willemite-type Zn2GeO4, uniaxially strained by -3% along [0001], zero transverse strain / HSE06 / computed smallest direct gap: 4.143 eV / energy relative to the unstrained cell: 8.850 meV/atom / uniaxial stress, positive in tension: -7.151 GPa; vs observed: unstrained Zn2GeO4 (R-3): band gap = 4.68 eV
Y2ScBiS6 (C2/m) / B3LYP / computed smallest direct gap: 1.936 eV
C4H11NO2Te (Pmn21), at 1.5 GPa / r²SCAN+D3(BJ) / computed smallest direct gap: 2.957 eV
Cd3HgS2Se2 (R3m), +1.6% biaxial strain in the (11-20) plane / r2SCAN / computed smallest direct gap: 0.480 eV
Cd2Zn6SeSTe6 (Cm) / GW (G₀W₀@HSE06) / computed smallest direct gap: 2.048 eV
Al6PAs2Sb3 (P1), at the lattice parameters of Ga6PAs2Sb3 / HSE06 / computed smallest direct gap: 1.409 eV
SnSi2O6 (C222), at p = 5 GPa / r2SCAN / computed smallest direct gap: 4.069 eV
KBa2BiO5 (Immm), -0.5% biaxial strain parallel to (010) / DD-RSH-CAM / computed smallest direct gap: 4.600 eV
Sr2CaBi2 (Cmc2_1) / B3LYP / computed smallest direct gap: 1.286 eV
ordered Si0.5Ge0.1Sn0.4 (R3m), +1% equibiaxial strain in (10-10), other strain components zero / MS0 / computed smallest direct gap: 0.199 eV
Hf3PtS7Se (P3m1) / LDA / computed smallest direct gap: 1.093 eV
ordered Ba0.25Ca0.75S (P4/mmm) / LDA / computed smallest direct gap: 1.847 eV
KNa2YCl6 (R3), +1.5% biaxial strain in the (0001) plane / r2SCAN / computed smallest direct gap: 5.948 eV
SrTaH7 (P21/m), at 3 GPa / HSE06 / computed smallest direct gap: 2.470 eV
ordered Mg0.2Hg0.8S (P3m1), P3m1 chemical order, 20% hetero-pairs / r2SCAN / computed smallest direct gap: 0.183 eV
ordered In0.75Al0.25P (Cm) / PBEsol / computed smallest direct gap: 1.128 eV; vs observed: In0.75Al0.25P (alloy, P63mc): band gap = 2.05 eV (nanostructure, 300 K, cathodoluminescence)